SrMgSi (Pnma), +1% uniaxial strain along [100]
functional: DFT (PBEsol)
cell volume per atom: 25 Å3/atom

ordered WSi$_{1.5}$Ge$_{0.5}$ (Amm2, #38), uniaxial strain ε = -2.4% along [100]
functional: r2SCAN meta-GGA
calculated bandgap: 0.0 eV

zircon-type scandium vanadate (I4$_1$/amd, #141), uniaxial strain ε = -1.2% along [001]
functional: HSE06+BSE
binding energy E$_{bind}$ of the lowest momentum-direct exciton: 0.533 eV
R at 589 nm: 15.46 %
refractive index n (λ = 589 nm): 2.296

Mg$_2$MnGa$_3$ (R$\bar{3}$m, #166)
functional: PBEsol+DMFT
calculated bandgap: 0.0 eV

TaV$_5$C$_4$ (P4/m, #83)
functional: SevenNet-l3i5 (machine-learned potential)
formation energy from the elements: -0.3 eV/atom

tungsten digermanide (I4/mmm, #139), biaxially strained by +2.4% in the (110) plane, cell otherwise fixed
functional: r2SCAN meta-GGA
density of states within about 0.2 eV of the Fermi energy: 0.258 states/eV per atom
average Fermi velocity: 4.507 10⁵ m/s
strain energy per atom: 24.96 meV/atom
mean biaxial stress (tension positive): 10.26 GPa

Sn$_2$ZrS$_6$, two-dimensional structure
functional: HSE06 hybrid DFT
calculated minimum direct band gap: 2.319 eV

Co$_4$Pd$_3$Ni$_3$ (P3m1, #156), uniaxial strain ε = +1% along [11$\bar{2}$0]
functional: HSE06 hybrid DFT
density of states within about 0.2 eV of the Fermi energy: 0.324 states/eV per atom
spin polarization around the Fermi energy: -30.53 %
largest local spin magnetic moment μ$_{spin}$: 2.268 Bohr magnetons

Ga$_2$SnTe (I$\bar{4}$2d, #122), uniaxial [100] strain of +3%, laterally clamped
functional: HSE06 hybrid DFT
calculated minimum direct band gap: 0.354 eV

In$_3$Sb$_2$As (I4/mmm, #139), uniaxial strain ε = +0.8% along [110]
functional: DFT (PBEsol)
cell volume per atom: 26 Å3/atom

TaTiSi$_4$ (P2/c, #13), ε$_{biax}$ = -0.75% in the (100) plane
functional: r2SCAN meta-GGA
longest Ta–X distance (X = first-shell neighbor): 3.207 Å
strain component in the direction normal to (100): 0.336 %

Zr$_4$Au$_4$AlGa$_3$ (P$\bar{4}$3m, #215)
functional: r2SCAN meta-GGA
optical transition energy (median): 2.670 eV

Ni$_2$CuSn (Amm2, #38), cell parameters taken from Ni$_2$AgSn
functional: r2SCAN meta-GGA
R at 589 nm: 48.95 %
refractive index n (λ = 589 nm): 2.469
extinction coefficient k at 589 nm: 2.704
refractive index n (λ = 193 nm): 1.378
extinction coefficient k at 193 nm: 2.205

MnCoLi$_2$ (P4/mmm, #123)
functional: DFT (PBEsol)
magnetic moment per atom: 1.0 μB/atom

double perovskite Ba2FeMoO6 (Fm-3m), -2.4% biaxial strain in the (110) plane
functional: WC
density of states within about 0.2 eV of the Fermi energy: 0.176 states/eV per atom
spin polarization around the Fermi energy: -99.99 %
largest local spin magnetic moment μ$_{spin}$: 3.668 Bohr magnetons
measured: unstrained Ba2FeMoO6 (Fm-3m): ordered moment 4.1 μB (for Fe, 10 K, neutron powder diffraction)

Ir2Pt5Ge3Si5 (R3m)
functional: DFT-LDA
density of states within about 0.4 eV of the Fermi energy: 0.462 states/eV per atom

gallium(II) sulfide (P6$_3$/mmc, #194), initialized in the wurtzite phase
functional: DFT (PBEsol)
average Fermi velocity: 6.359 10⁵ m/s

MgSc$_2$Se$_2$Te$_2$ (C2, #5)
functional: DFT (PBEsol)
softest optical mode frequency at q = 0 (negative if unstable): 42.54 cm⁻¹
average ε$_∞$: 6.465
orientationally averaged refractive index in the long-wavelength limit: 2.542

ZrMn$_6$GaSn$_5$ (P$\bar{6}$m2, #187)
functional: HSE06 hybrid DFT
cell volume per atom: 20 Å3/atom

LaLiIn (P6$_3$/mmc, #194)
functional: PET-MAD-S 1.6 (machine-learned potential)
Voigt–Reuss–Hill shear modulus: 20.01 GPa
modulus of elasticity (Hill average): 51.44 GPa
ν$_H$: 0.286
v$_L$ (polycrystal): 3.480 km s⁻¹
isotropic aggregate V$_S$: 1.906 km s⁻¹
θ$_D$ from the mean sound velocity: 213.0 K

CSi$_3$ (P$\bar{4}$m2, #115)
functional: r2SCAN meta-GGA
θ$_D$ from the mean sound velocity: 802.2 K

Fe$_5$Co$_4$Pd (P4/mmm, #123)
functional: DFT (PBEsol)
magnetic moment per atom: 2.1 μB/atom

Pd$_7$Sn$_3$ (C2/m, #12), ε$_{biax}$ = +1% in the (001) plane
functional: HSE03
calculated bandgap: 0.0 eV

Ca$_3$Ta$_2$O$_3$Te$_4$ (P6$_3$, #173)
functional: HSE06 hybrid DFT
remark: doubtful: the average over energy may be far from the value at the Fermi level itself, and can even change the other way
density of states within about 0.4 eV of the Fermi energy: 0.260 states/eV per atom

Rb3OsSe4 (I4/mmm)
functional: r2SCAN meta-GGA
calculated bandgap: 0.0 eV

CoNi$_2$Al (P4/mmm, #123)
functional: DFT (PBEsol)
density ρ: 7.728 g cm⁻³
⟨d$_{NN}$⟩: 2.485 Å
a-axis length: 3.514 Å
lattice parameter c: 3.537 Å
average nearest-neighbor distance at the 12-coordinate Al site: 2.490 Å

C10H22MgN4O16P4 (P-1), at 8 GPa
functional: rVV10
cell volume per atom: 8 Å3/atom
measured: C10H22MgN4O16P4 (P-1) at ambient pressure: volume 9.42 Å³/atom (294 K, diffraction)

AlB2-type CrB2 (P6/mmm), +1.5% biaxial strain in the (0001) plane
functional: DFT-LDA
remark: without LO-TO splitting
maximum zone-center phonon frequency (no LO-TO splitting): 894 cm⁻¹

FeAu$_8$ (I4/mmm, #139)
functional: OFR2
magnetic moment per atom: 0.3 μB/atom

CsMg4N2As (P4/mmm)
functional: r2SCAN meta-GGA
calculated minimum direct band gap: 0.855 eV

Zr$_2$N$_2$Te (P$\bar{3}$m1, #164), uniaxial strain ε = -0.75% along [11$\bar{2}$0]
functional: HSE06 hybrid DFT
calculated bandgap: 0.0 eV

Mg$_2$Fe$_3$Ga (R$\bar{3}$m, #166)
functional: DFT (PBEsol)
formation energy from the elements: 0.0 eV/atom